Calculated properties

## Ca1 Mn4 Se8 in R-3m
r2SCAN meta-GGA results
mean atomic volume: 24.9 Å^3/atom

## Cl9 In1 Tl3 V2 in C2/m
r2SCAN+U+rVV10 results
mean atomic volume: 27.9 Å^3/atom

## Cs3 Si1 Te3 in C2/m
r2SCAN+rVV10 results
mean atomic volume: 44.8 Å^3/atom

## HfZr2Si2 in P4/mbm
r2SCAN meta-GGA results
mean atomic volume: 18.5 Å^3/atom

## Hf6 Sn2 Zn1 in P-62m
r2SCAN meta-GGA results
mean atomic volume: 21.2 Å^3/atom

## Ge1 Na2 O5 Zr1 in P21/c
r2SCAN meta-GGA results
mean atomic volume: 13.2 Å^3/atom
experiment: volume = 13.09 Å³/atom (diffraction)

## C6H8O4 in P-1
r2SCAN+rVV10 results
mean atomic volume: 8.6 Å^3/atom
experiment: volume = 9.30 Å³/atom (150 K, diffraction)

## Al1 Pt2 Sn4 in R-3m
r2SCAN meta-GGA results
mean atomic volume: 21.9 Å^3/atom

## Br1 C1 Li1 O2 in Pmmn
r2SCAN+rVV10 results
mean atomic volume: 17.2 Å^3/atom

## In3 Mg2 in R-3m
r2SCAN meta-GGA results
mean atomic volume: 23.9 Å^3/atom

## Br4 I2 Np1 Tl2 in C2/m
r2SCAN+rVV10 results
mean atomic volume: 36.6 Å^3/atom

## Ac1 O6 Rb3 Sb2 in P-3m1
r2SCAN meta-GGA results
mean atomic volume: 22.2 Å^3/atom

## Al1 Fe6 Ge1 in Cmmm
r2SCAN meta-GGA results
mean atomic volume: 12.2 Å^3/atom

## B1 Cu2 Pd4 in C2/m
r2SCAN meta-GGA results
mean atomic volume: 13.2 Å^3/atom

## Mn1 Pt14 Ti1 in P4/mmm
r2SCAN meta-GGA results
mean atomic volume: 15.1 Å^3/atom

## Co6 Ga2 Hf3 in Im-3m
r2SCAN meta-GGA results
mean atomic volume: 14.0 Å^3/atom

## Ag5 Pd1 Te6 in C2/m
r2SCAN+rVV10 results
mean atomic volume: 24.0 Å^3/atom

## Cd2 F8 Mg1 Sr1 in P2/m
r2SCAN meta-GGA results
mean atomic volume: 14.8 Å^3/atom

## Al1 Ge8 Y4 in Pmm2
r2SCAN meta-GGA results
mean atomic volume: 21.0 Å^3/atom

## C14H24Cl2N4O10 in P-1
r2SCAN+rVV10 results
mean atomic volume: 9.0 Å^3/atom

## Cd1 Cs1 O4 V1 in P21
r2SCAN meta-GGA results
mean atomic volume: 19.5 Å^3/atom

## Bi1 O1 S1 in I4/mmm
r2SCAN+rVV10 results
mean atomic volume: 18.6 Å^3/atom

## YbFe2Al10 in Cmcm
r2SCAN meta-GGA results
mean atomic volume: 15.3 Å^3/atom

## RuBr4F6 in P21/c
r2SCAN+rVV10 results
mean atomic volume: 19.3 Å^3/atom